Computed values

hexagonal SrAuAs (P6̄m2), +2.4% biaxial strain in the (0001) plane / PET-OMat-S (machine-learned potential) / V/N: 26 A^3/atom
orthorhombic Nb₃C (Cmcm) / PET-OMat-S (machine-learned potential) / V/N: 15 A^3/atom
rhombohedral In₄Al₃P₅As₂ (R3m), at 4 GPa / DFT-r2SCAN / V/N: 23 A^3/atom
orthorhombic Ta₃Pt₄Cu (Pmmm) / DFT-PBEsol / V/N: 15 A^3/atom
perfluoronaphthalene (C₁₀F₈), +2.4% uniaxial strain along [010] / r²SCAN+D3(BJ) / V/N: 12 A^3/atom; vs measured: unstrained C10F8 (P21/c): volume 11.76 Å³/atom (100 K, diffraction)
C18H12N2O2 (C2), at 4 GPa / PET-OMat-S+D3(BJ) (machine-learned potential) / V/N: 8 A^3/atom
Mn2CAs2O2 (C2/m) / rev-vdW-DF2 / V/N: 16 A^3/atom
tetragonal V₄GaB (P4/mcc) / PET-OMAD-S (machine-learned potential) / V/N: 12 A^3/atom
tetragonal CaPdCuGa₂ (I4̄m2), at 2.5 GPa / DFT-r2SCAN / V/N: 18 A^3/atom
rhombohedral Na₂MgHgF₆ (R3), R3 order with 50% unlike pairs / DFT-r2SCAN / V/N: 13 A^3/atom
Co6AlGa (P4/mmm), -0.75% biaxial strain in the (110) plane / CHGNet 0.3.0 (machine-learned potential) (remark: doubtful: it relaxed to a cell whose proportions differ from the given one's by over 8%) / V/N: 11 A^3/atom
rhombohedral Pb₂SSe (R3̄m) / DFT (LDA) / V/N: 26 A^3/atom
HfTaC2 (R-3m) / PET-OMat-S (machine-learned potential) / V/N: 12 A^3/atom
CuMnS2 (P63/mmc) / DFT-PBEsol / V/N: 16 A^3/atom
orthorhombic Ba₂SrAu₃In₉ (Fmm2) / PET-MAD-S 1.6 (machine-learned potential) / V/N: 27 A^3/atom
orthorhombic RbIn₃I₄ (Cmmm) / DFT-HSE06 / V/N: 46 A^3/atom
orthorhombic CsGdCdSe₃ (Cmcm) / DFT-PBEsol / V/N: 31 A^3/atom; vs measured: volume 31.48 Å³/atom (153 K, diffraction)
tetragonal Ag₂TlSe₂ (I4/mmm) / DFT-PBEsol / V/N: 23 A^3/atom
Cd5Hg3Se6Te2 (R3m), -0.75% uniaxial strain along [1-100] / HISS / V/N: 30 A^3/atom
triclinic MgGaAlSe₂TeS (P1), P1 order with 50% unlike pairs / DFT-HSE06 / V/N: 26 A^3/atom
tetragonal Ti₂Ta₂N₃ (I4/mmm) / DFT-r2SCAN / V/N: 11 A^3/atom
trigonal ZrTi₅C₄ (P3m1) / r²SCAN+D3(BJ)-ATM / V/N: 13 A^3/atom
SnCdSeTe (P63mc) / rev-vdW-DF2 / V/N: 33 A^3/atom
VNi (Pmma) / r²SCAN+rVV10 / V/N: 11 A^3/atom
Sn10SSeTe8 (C2/m) / DFT-PBEsol / V/N: 30 A^3/atom
hexagonal BaHTeI (P6₃mc) / LAK / V/N: 40 A^3/atom
SbGaSeTe2 (R3m) / rev-vdW-DF2 / V/N: 28 A^3/atom
tetragonal CrNi₆Sn (P4/mmm), +1% uniaxial strain along [001] / PET-OMat-S (machine-learned potential) / V/N: 12 A^3/atom
rhombohedral LaCdGeI (R3̄m) / r²SCAN+D3(BJ) / V/N: 31 A^3/atom
hexagonal Hf₂CAs (P6₃/mmc), -2% biaxial strain in the (0001) plane / DFT-PBEsol / V/N: 15 A^3/atom
tetragonal CuAl₂PSe₂ (I4̄m2) / DFT-r2SCAN / V/N: 21 A^3/atom
tetragonal Y₃Ru₂Pb (P4/mmm) / DFT-r2SCAN / V/N: 23 A^3/atom